Relaxed structures from a DFT study of Si on Zr's site in ZrO2 (P21/c)

They can include metastable forms and reference structures, such as a clean host or a free molecule. Learned potentials proposed many of the starting structures, and made any amorphous part.

A periodic cell (O48SiZr23, charge +2), relaxed in r2SCAN with forces of up to 0.34 eV/Å left:
72
Lattice="6.0144 -5.2253 -5.2696 6.0144 5.2253 -5.2696 3.4302 0 10.5104" pbc="T T T"
O 8.655 1.04 -7.158
Zr 10.292 -0.293 -6.821
Zr 7.403 2.439 -6.389
O 9.03 -1.692 -6.05
O 10.925 1.315 -5.431
O 6.232 -1.206 -5.209
O 11.352 -1.338 -5.133
O 6.306 4.293 -4.946
O 7.989 -3.564 -4.52
O 8.114 1.791 -4.419
Zr 9.788 -2.451 -4.175
Zr 9.899 2.718 -4.242
Zr 4.722 2.869 -4.124
Si 6.892 -4.792 -4.031
Zr 12.065 0.077 -3.786
Zr 6.931 0.221 -3.781
O 8.639 -0.919 -3.469
O 5.792 -4.037 -2.912
O 5.355 1.244 -2.807
O 10.511 1.272 -2.805
O 5.778 -1.398 -2.599
O 11.004 -1.369 -2.551
O 5.654 3.691 -2.406
O 12.88 0.974 -1.974
O 2.556 0.935 -1.883
O 7.656 0.781 -1.827
Zr 4.227 -0.197 -1.58
Zr 9.419 -0.225 -1.578
Zr 14.554 -0.164 -1.551
Zr 6.463 -2.717 -1.185
Zr 6.5 2.332 -1.121
O 8.272 -1.864 -0.912
O 8.257 3.371 -0.859
O 3.018 -1.59 -0.649
O 7.437 -4.529 -0.517
O 10.102 1.267 -0.17
O 4.89 1.222 -0.119
O 5.472 -1.324 0.043
O 10.578 -1.249 0.068
O 7.379 -3.631 0.679
O 12.477 1.68 0.672
O 7.245 1.685 0.811
Zr 9.111 -2.339 1.065
Zr 8.974 2.81 1.075
Zr 6.041 0.209 1.502
Zr 11.252 0.267 1.481
O 7.735 -1.001 1.787
O 12.906 -0.888 1.826
O 7.783 4.305 1.811
O 2.025 -0.294 2.221
O 9.665 -3.846 2.444
O 4.447 1.323 2.513
O 9.672 1.344 2.468
O 4.745 -1.359 2.64
O 10.137 -1.29 2.687
O 10.107 3.913 2.783
O 6.824 0.881 3.375
Zr 8.558 -0.18 3.684
Zr 3.309 -0.202 3.756
Zr 5.617 -2.826 4.101
Zr 10.783 -2.802 4.062
Zr 5.687 2.387 4.138
O 7.312 -1.656 4.438
O 7.424 3.531 4.462
O 9.22 -3.866 5.062
O 4.09 1.28 5.112
O 9.261 1.372 5.085
O 4.53 -1.277 5.358
O 6.432 1.725 6.032
Zr 8.124 -2.385 6.26
Zr 5.218 0.215 6.745
O 6.861 -0.976 7.103
